DFT results

crystal & space group & system & lab value & functional & remark & result \\
\hline
As$_{2}$Cl$_{2}$SSe & P2$_{1}$/m, #11 & - & - & PBE+D3(BJ) & - & volume 22.9 Å^3/atom \\
HfNi3 & P63/mmc & (0001) surface, 10.7 Å film & - & DFT (PBE) & - & workfunction 4.71 eV \\
B$_{2}$FeNi & C2/m, #12 & neutral point defect Fe$_\text{Ni}$, supercell size: 24 atoms, reference: pure elements & - & DFT (r2SCAN) & doubtful: it includes the strain energy of another functional's geometry & E$_{f}$ 0.19 eV \\
Ca$_{2}$ClN (11$\bar{2}$0) surface & P$\bar{3}$m1, #164 & film thickness 5.4 Å & - & DFT (PBE) & - & CBM depth below vacuum 2.23 eV \\
Hf$_{2}$MoPb$_{2}$Zr & Immm, #71 & - & - & PET-MAD-S 1.6 (machine-learned potential) & doubtful: it relaxed to a cell whose proportions differ from the given one's by over 8% & Hill-averaged shear modulus G$_{H}$ 39.30 GPa; Young's modulus (Voigt–Reuss–Hill average) 104.6 GPa \\
Mg5Ge & R32 & (10-10) surface, 4.7 Å film & - & DFT (PBEsol) & doubtful: it includes the strain energy of another functional's geometry & γ$_{surf}$ 0.82 J/m2 \\
G-phase Al$_{12}$Mn & - & - & - & DFT (PBEsol) & - & N(E) within ~0.4 eV of E$_{F}$ 0.294 states/eV per atom \\
Al$_{4}$NiZn & I422, #97 & point defect Cd$_\text{Zn}$, substituted fraction x = 1/4 & - & PET-MAD-S 1.6 (machine-learned potential) & - & substitution energy E$_{sub}$ 1.48 eV \\
Ni$_{3}$Sb$_{2}$Sn$_{2}$ & C2/m, #12 & - & - & PET-OMat-S (machine-learned potential) & - & B$_{0}$ 98 GPa \\
BiSbTe3 & R3m & sheet, 2 layers & - & rev-vdW-DF2 & doubtful & valence band maximum below the vacuum level 5.05 eV \\
CdH$_{4}$O$_{4}$Zn & P2/m, #10 & - & - & r2SCAN+D4 & - & calculated largest gap near E$_{F}$ 2.557 eV; calculated energy gap between occupied and unoccupied states 2.557 eV \\
AsGa$_{6}$P$_{3}$Sb$_{2}$ (100) surface & C2, #5 & film thickness 6.1 Å & - & HSE06@PBE & - & valence band maximum below the vacuum level 5.51 eV \\
LaNb$_{2}$O$_{8}$Y & C2, #5 & neutral point defect Li$_\text{i}$, supercell size: 24 atoms, reference: pure elements & - & SevenNet-0 (machine-learned potential) & - & E$_{f}$ 0.35 eV \\
AlIn3P2As2 & P1 & - & - & PET-OMAD-S+D3(BJ) (machine-learned potential) & - & volume 24.6 Å^3/atom \\
NiSi$_{2}$Ta (100) surface & Pmn2$_{1}$, #31 & film thickness 4.1 Å & - & DFT (r2SCAN) & doubtful: it includes the strain energy of another functional's geometry & γ$_{surf}$ 1.34 J/m2 \\
S$_{2}$Sn (001) surface & Fd$\bar{3}$m, #227 & film thickness 10.5 Å & S2Sn (2H polytype, hexagonal layered, P-3m1): electron affinity = 4.16 eV (single crystal, (001) face, 300 K, IPES and XPS secondary electron cut-off) & DFT (r2SCAN) & - & CBM depth below vacuum 4.98 eV \\
CrN & I4/mmm, #139 & neutral point defect V$_\text{Cr}$, in the chromium-rich limit, using a cell of 32 atoms & - & DFT (LDA) & - & E$_{f}$ 0.90 eV \\
C$_{2}$Na$_{2}$Pt (11$\bar{2}$0) surface & P$\bar{3}$m1, #164 & film thickness 4.5 Å & - & HSE06@PBE & - & calculated band gap 1.55 eV \\
YScInN3 & I4mm & (110) surface, 9.5 Å film & - & DFT (PBE) & - & mean nearest-neighbour distance 2.253 Å; z$_{max}$ − z$_{min}$ of the slab's atomic positions 7.191 Å; shortest interatomic distance 2.159 Å \\
C$_{3}$InNb$_{4}$ & P6$_{3}$/mmc, #194 & - & - & MACE-MPA-0 (machine-learned potential) & - & elastic constant C$_{44}$ 114.4 GPa; isotropic Poisson ratio (VRH) 0.283 \\
BaNCSCl & P21/m & (010) surface, 7.0 Å film & - & DFT (PBE) & - & γ$_{surf}$ 0.26 J/m2 \\
fcc La & Fm-3m & (001) surface, 5.1 Å film & La (α, hexagonal, P63/mmc): work function = 3.5 eV & DFT (PBEsol) & - & workfunction 2.86 eV \\
MoReS$_{4}$ & Cc, #9 & 2D slab, layer count 1 & - & r2SCAN+D3(BJ) & - & workfunction 4.52 eV \\
antifluorite Na$_{2}$O (111) surface & - & film thickness 19.2 Å & - & HSE06@PBE & - & calculated band gap 3.06 eV \\
211 MAX phase AlCZr$_{2}$ (11$\bar{2}$0) surface & - & film thickness 6.6 Å & - & DFT (PBE) & - & N(E) within ~0.2 eV of E$_{F}$ 0.654 states/eV per atom \\
TiSiC2 & P3m1 & - & - & HSE06+D3(BJ) & - & calculated largest gap near E$_{F}$ 1.868 eV; calculated energy gap between occupied and unoccupied states 1.868 eV \\
AsNbPTa (010) surface & Imm2, #44 & film thickness 6.8 Å & - & PET-OMat-S (machine-learned potential) & - & γ$_{surf}$ 2.39 J/m2 \\
GeO$_{4}$Sn (001) surface & I4$_{1}$/a, #88 & film thickness 10.7 Å & - & HSE06@PBE & - & calculated E$_{g}$^dir 3.073 eV \\
Cd$_{2}$MgS$_{3}$TeZn & Pm, #6 & neutral point defect Cd$_\text{Zn}$, supercell size: 32 atoms, reference: pure elements & - & PET-OMAD-S (machine-learned potential) & - & E$_{f}$ 0.39 eV \\
AlGa$_{2}$N$_{3}$ & P3m1, #156 & point defect C$_\text{N}$ (next to 3 Al and 1 Ga), substituted fraction x = 1/12 & - & PBE+D3 & - & substitution energy E$_{sub}$ 4.19 eV \\
N$_{2}$TiZr (010) surface & Pmmn, #59 & film thickness 8.8 Å & - & DFT (PBEsol) & - & N(E) within ~0.2 eV of E$_{F}$ 0.422 states/eV per atom \\
o-PSi & - & 2D slab, layer count 1 & - & PBE+D3(BJ) & - & valence band maximum below the vacuum level 5.75 eV \\